Simulation summary

formula	space group	lab value	theory	result
cubic strontium fluoride	Fm-3m	longitudinal speed of sound = 5.208 km/s (300 K, Hill average of single-crystal elastic constants), transverse speed of sound = 2.84 km/s (fluorite, polycrystal), Debye temperature = 380 K	optB86b-vdW	speed of sound for longitudinal waves 5.23 km/s; transverse sound velocity 2.83 km/s; T_D 370 K
rhodochrosite (MnCO3)	R-3c	C11 = 224 GPa (Brillouin scattering), C12 = 93 GPa (Brillouin scattering), C13 = 76 GPa (Brillouin scattering)	LDA	isotropic shear modulus 51.2 GPa; aggregate Young's modulus 134 GPa; Poisson's ratio (polycrystalline average) 0.312; elastic constant C11 234 GPa; elastic constant C12 97.4 GPa; elastic constant C13 81.2 GPa
rock-salt strontia	Fm-3m	zone-centre TO phonon = 227 cm⁻¹	B3LYP	transverse optical phonon frequency at the Γ point 201 cm^-1
skutterudite rhodium triarsenide	-	-	RPBE	isotropic shear modulus 70.2 GPa; aggregate Young's modulus 173 GPa; Poisson's ratio (polycrystalline average) 0.234; elastic constant C11 208 GPa; elastic constant C12 58.7 GPa; elastic constant C13 58.7 GPa
farringtonite Mg3(PO4)2	P21/c	-	rVV10	computed smallest direct gap 4.84 eV
modified-fluorite ruthenium(IV) oxide	-	-	RPBE	isotropic shear modulus 142 GPa; aggregate Young's modulus 361 GPa; Poisson's ratio (polycrystalline average) 0.268; elastic constant C11 434 GPa; elastic constant C12 172 GPa; elastic constant C13 172 GPa
sanmartinite (zinc tungstate)	-	-	HSEsol	computed bandgap energy 4.48 eV
Heusler Ni2MnSn	Fm-3m	volume = 13.85 Å³/atom (diffraction)	r2SCAN+rVV10	V/N 13.5 A^3/atom